Calculated properties

Task: estimate the PBEsol result for orthorhombic ZrSiO4 (space group Cmmm) (remark: without LO-TO splitting).
Answer: highest-frequency Γ mode without LO–TO splitting 834 1/cm
As measured, ZrSiO4 (zircon, tetragonal, I41/amd) has a highest zone-centre phonon of 1008 cm⁻¹ (Raman spectroscopy).

Task: estimate the PBEsol result for a freestanding sheet of GeSe (remark: without LO-TO splitting).
Answer: highest-frequency Γ mode without LO–TO splitting 238 1/cm

Q: What does PET-OMat-S (machine-learned potential) give for monoclinic PdVGeSi (space group Pm) (remark: without LO-TO splitting)?
A: The highest-frequency Γ mode without LO–TO splitting is 383 1/cm.

Q: What does PBE give for 3C-SiC (uniaxial ε_[110] = +3%, ε_⊥ = 0) (remark: without LO-TO splitting)?
A: The highest-frequency Γ mode without LO–TO splitting is 769 1/cm.
Measurements on unstrained SiC (3C (zinc blende), F-43m) find a highest zone-centre phonon of 797.5 cm⁻¹ (292 K, FTIR reflectance).

Task: estimate the PBEsol result for trigonal Sr2GeCrO6 (space group P-3m1) (remark: without LO-TO splitting).
Answer: highest-frequency Γ mode without LO–TO splitting 666 1/cm

Q: What does MACE-MPA-0 (machine-learned potential) give for monoclinic ordered Sc1.5Al1.5YN4 (space group Cm) (remark: without LO-TO splitting)?
A: The highest-frequency Γ mode without LO–TO splitting is 680 1/cm.

Task: estimate the PBE result for trigonal ordered AlP0.5Sb0.5 (space group P3m1) (at 3 gigapascals) (remark: without LO-TO splitting).
Answer: highest-frequency Γ mode without LO–TO splitting 425 1/cm

Task: estimate the PBEsol+D3 result for cubic ordered K0.5Rb0.5Au (space group Fm-3m) (remark: without LO-TO splitting).
Answer: highest-frequency Γ mode without LO–TO splitting 138 1/cm

Q: What does LDA give for Sc3BSn (space group Pm-3m) (-2% uniaxial strain along [111]) (remark: without LO-TO splitting)?
A: The highest-frequency Γ mode without LO–TO splitting is 490 1/cm.

Q: What does PET-OMAD-S (machine-learned potential) give for orthorhombic AlTaO4 (space group Cmmm) (remark: without LO-TO splitting)?
A: The highest-frequency Γ mode without LO–TO splitting is 831 1/cm.

Task: estimate the SevenNet-l3i5 (machine-learned potential) result for MgZnBr4 (space group Cmmm) (remark: without LO-TO splitting).
Answer: highest-frequency Γ mode without LO–TO splitting 278 1/cm

Task: estimate the PET-OMAD-S+D3(BJ) (machine-learned potential) result for W2S3Se (space group Pmm2) (+1% uniaxial strain along [001]) (remark: without LO-TO splitting).
Answer: highest-frequency Γ mode without LO–TO splitting 428 1/cm

Task: estimate the PBEsol result for tetragonal ordered In0.5Al0.5BN2 (space group P-4m2) (remark: without LO-TO splitting).
Answer: highest-frequency Γ mode without LO–TO splitting 1012 1/cm

Q: What does PET-OMat-S+D3(BJ) (machine-learned potential) give for orthorhombic ordered Ta0.5Nb0.5P (space group Imm2) (biaxially strained by +2% in the (100) plane) (remark: without LO-TO splitting)?
A: The highest-frequency Γ mode without LO–TO splitting is 387 1/cm.

Task: estimate the PBEsol result for tetragonal BiScO3 (space group P4mm) (at 12 gigapascals) (remark: without LO-TO splitting).
Answer: highest-frequency Γ mode without LO–TO splitting 709 1/cm

Q: What does optB88-vdW give for wurtzite CdSe (space group P63mc) (-3% uniaxial strain along [0001]) (remark: without LO-TO splitting)?
A: The highest-frequency Γ mode without LO–TO splitting is 186 1/cm.

Task: estimate the SevenNet-0 (machine-learned potential) result for tetragonal AuNiCu4Ga4 (space group P4mm) (remark: without LO-TO splitting).
Answer: highest-frequency Γ mode without LO–TO splitting 231 1/cm

Task: estimate the MACE-MPA-0 (machine-learned potential) result for tetragonal SbAlP2 (space group P-4m2) (remark: without LO-TO splitting).
Answer: highest-frequency Γ mode without LO–TO splitting 342 1/cm

Q: What does PET-OMAD-S (machine-learned potential) give for trigonal LaYS3 (space group P3m1) (remark: without LO-TO splitting)?
A: The highest-frequency Γ mode without LO–TO splitting is 276 1/cm.

Task: estimate the MACE-MPA-0 (machine-learned potential) result for orthorhombic ordered PbS0.5Se0.5 (space group Pmmn) (remark: without LO-TO splitting).
Answer: highest-frequency Γ mode without LO–TO splitting 188 1/cm

Q: What does PET-OMat-S (machine-learned potential) give for PtNi3Ge4 (space group R3) (remark: without LO-TO splitting)?
A: The highest-frequency Γ mode without LO–TO splitting is 210 1/cm.

Q: What does PBE give for Mg2Pb (space group Fm-3m) (-1% uniaxial strain along [110]) (remark: without LO-TO splitting)?
A: The highest-frequency Γ mode without LO–TO splitting is 230 1/cm.

Task: estimate the SevenNet-0+D3(BJ) (machine-learned potential) result for Pb2ZrSnO6 (space group Cm) (remark: without LO-TO splitting).
Answer: highest-frequency Γ mode without LO–TO splitting 758 1/cm

Task: estimate the r²SCAN result for trigonal TaNbC (space group P-3m1) (remark: without LO-TO splitting).
Answer: highest-frequency Γ mode without LO–TO splitting 630 1/cm

Q: What does PET-MAD-S 1.6+D3(BJ) (machine-learned potential) give for tetragonal ordered Ba0.5Ca0.5TiO3 (space group P4/mmm) (remark: without LO-TO splitting)?
A: The highest-frequency Γ mode without LO–TO splitting is 780 1/cm.

Q: What does PBE give for β-GaAlO3 (space group C2/m) (biaxially strained by +2.4% in the (010) plane) (remark: without LO-TO splitting)?
A: The highest-frequency Γ mode without LO–TO splitting is 735 1/cm.

Task: estimate the AM05 result for rocksalt CaS (space group Fm-3m) (remark: without LO-TO splitting).
Answer: highest-frequency Γ mode without LO–TO splitting 223 1/cm
In the lab, it shows a highest zone-centre phonon of 229 cm⁻¹ (single crystal, infrared reflection).

Q: What does PBE give for cubic Mg2Si (space group Fm-3m) (with the lattice vectors of Mg2Ge) (remark: without LO-TO splitting)?
A: The highest-frequency Γ mode without LO–TO splitting is 259 1/cm.
In the lab, unstrained Mg2Si (Fm-3m) shows a highest zone-centre phonon of 266.9 cm⁻¹ (300 K, infrared-active TO mode).

Task: estimate the PET-OMAD-S (machine-learned potential) result for tetragonal ZrNbN2 (space group I4_1/amd) (remark: without LO-TO splitting).
Answer: highest-frequency Γ mode without LO–TO splitting 548 1/cm

Task: estimate the SevenNet-0 (machine-learned potential) result for trigonal Ga6AsSb5 (space group P3m1) (remark: without LO-TO splitting).
Answer: highest-frequency Γ mode without LO–TO splitting 196 1/cm

Q: What does GFN1-xTB (tight binding) give for Ga5AlP5As (space group Cm) (remark: without LO-TO splitting)?
A: The highest-frequency Γ mode without LO–TO splitting is 387 1/cm.

Task: estimate the EAM (force field) result for orthorhombic FeCoPtPd (space group Pmmm) (remark: without LO-TO splitting).
Answer: highest-frequency Γ mode without LO–TO splitting 254 1/cm